Calculated properties

KNaRh2Sn5 (space group I4/mcm, No. 140), face: (0 0 1)
functional: DFT (r2SCAN)
mean surface energy of the equilibrium shape: 0.50 J/m²
flatness of the equilibrium shape: 1
elongation of the equilibrium shape: 1.04
sphericity of the equilibrium shape: 0.95
formation energy of a 5 nm particle: -0.218 eV per atom
share of the equilibrium shape on {001}: 15 %

Sm3InS6 (space group Pnnm, No. 58)
functional: DFT (r2SCAN)
volume: 22 Å³ per atom
experiment: volume 21.95 Å³/atom (diffraction)

BiReO5 (space group P-1, No. 2)
functional: rev-vdW-DF2
theoretical least direct gap: 2.62 eV

SrCa3Cd2O6 (space group C2/m)
functional: DFT (r2SCAN)
volume: 14 Å³ per atom

Ba5Ge2Te2 (space group Cmce, No. 64)
functional: hybrid DFT (HSE06)
theoretical least direct gap: 0.84 eV
theoretical band gap with spin-orbit coupling: 0.81 eV

NaBeN (space group P63/mmc, No. 194)
functional: DFT (r2SCAN)
theoretical band gap: 1.6 eV

Cd4OTe3 (space group I-42m)
functional: the study of doping limits (r2SCAN+rVV10, against HSE06's band edges)
p-type doping limit above the valence-band top: 0.04 eV
n-type doping limit below the conduction-band bottom: -1.14 eV

Pt2Bi (space group P63/mmc, No. 194), (10-11) slab
functional: r2SCAN+rVV10
remark: perhaps lowered by a distortion
surface energy: 0.5 J/m²